hexagonal RbAlPH [P63mc] by HSEsol -> theoretical minimum direct band gap 3.367 eV
monoclinic In2Al4PSb5 [Cm], (001)-plane biaxial strain: -3.6%, cell clamped out of plane by HSE06 -> theoretical minimum direct band gap 1.189 eV, average in-plane stress (tensile positive) -5.763 GPa
triclinic K2Sb2SSe3 [P1], at 8 gigapascals by GGA-PBEsol -> theoretical minimum direct band gap 0.494 eV
skippenite (Bi2Se2Te) [R-3m] by rev-vdW-DF2 -> theoretical minimum direct band gap 0.516 eV [observed: Bi2Se2Te (alloy, R-3m): band gap 0.25 eV (ARPES at 10-80 K)]
brownmillerite Ba2In2O5, (001)-plane biaxial strain: +1%, cell clamped out of plane by r²SCAN -> theoretical minimum direct band gap 1.339 eV [observed: Ba2In2O5 (Ima2): optical gap 2.94 eV (at an unstated temperature, by diffuse reflectance spectroscopy, on a polycrystal)]
C2H7N3S2 [P-1] by HSE06+D3 -> theoretical minimum direct band gap 2.620 eV
rhombohedral In2SnI6 [R3] by r²SCAN -> theoretical minimum direct band gap 1.955 eV
orthorhombic Hg3ZnSe4 [Amm2] by HSE06 -> theoretical minimum direct band gap 0.302 eV
tetragonal Li3PS4 [I-42m] by HSE06 -> theoretical minimum direct band gap 4.094 eV
monoclinic C5H4N2O2 [P21/m], at 3 gigapascals by r2SCAN+rVV10 -> theoretical minimum direct band gap 2.948 eV
monoclinic Sc5GaN6 [C2/m] by HSE06 -> theoretical minimum direct band gap 2.446 eV, direction-averaged hole mass m_h (harmonic mean) 0.397 m_0
Ca3GeO5 [P-43m], -1% biaxial strain in the (001) plane by vdW-DF2 -> theoretical minimum direct band gap 2.369 eV
trigonal AlB2N2P [P3m1], at 6 gigapascals by EV93 -> theoretical minimum direct band gap 1.073 eV
tetragonal β-Bi2O3 by HSE06 -> theoretical minimum direct band gap 2.634 eV [observed: band gap 2.58 eV (β, tetragonal)]
triclinic PF4 [P1] by HSE06+D3(BJ) -> theoretical minimum direct band gap 7.681 eV
cubic In2Si2O7 [Fd-3m], sheared by +1.8% between the [001] and [110] axes by DD-r2SCANH -> theoretical minimum direct band gap 5.372 eV
InSbS2 [R3m] by r2SCAN+rVV10 -> theoretical minimum direct band gap 0.745 eV
rhombohedral Sr2BiSbO6 [R-3], at the lattice parameters of Ca2BiSbO6 by GGA-PBEsol -> theoretical minimum direct band gap 2.947 eV
In5AlP6 [Pm] by HSE06 -> theoretical minimum direct band gap 1.747 eV, direction-averaged hole mass m_h (harmonic mean) 0.221 m_0
tetragonal MgAg2ZrSe4 [I-4] by rMS-RPBEl -> theoretical minimum direct band gap 2.187 eV
orthorhombic Zn2SnGeN4 [Pmn21], biaxial ε_∥ = +0.75%, (010) plane by HSE06 -> theoretical minimum direct band gap 1.954 eV, energy relative to the unstrained structure 1.368 meV atom⁻¹, average in-plane stress (tensile positive) 2.513 GPa
triclinic P8Se11S [P1] by HSE06+D3(BJ) -> theoretical minimum direct band gap 2.719 eV
monoclinic LuScTl2Se4 [P2/m] by PBE0 -> theoretical minimum direct band gap 2.245 eV
tetragonal Pb2Mg2SSe3 [P4mm] by GGA-PBEsol -> theoretical minimum direct band gap 0.903 eV
trigonal Zr5S4Se6 [P3m1] by LC-ωPBE -> theoretical minimum direct band gap 6.376 eV
Mg2PN3 [Cmc21] by DD-r2SCANH -> theoretical minimum direct band gap 6.855 eV
Al5Sb3Te3 [Pmm2], +1% biaxial strain in the (001) plane by DD-RSH-CAM -> theoretical minimum direct band gap 1.528 eV
wolframite InTaO4 [P2/c], +2% biaxial strain in the (010) plane, other dimensions held by r²SCAN -> theoretical minimum direct band gap 4.099 eV
tetragonal BaCuPS4 [I-4] by HSE06 -> theoretical minimum direct band gap 3.490 eV
monoclinic C6H6S6 [P21/c] by vdW-DF3-opt1 -> theoretical minimum direct band gap 2.347 eV
hexagonal RbScS2 [P63/mmc], at the lattice parameters of CsScS2 by GGA-PBEsol -> theoretical minimum direct band gap 2.229 eV
orthorhombic In4Al3Sb4As3 [Imm2] by r2SCAN+SOC -> theoretical minimum direct band gap 0.429 eV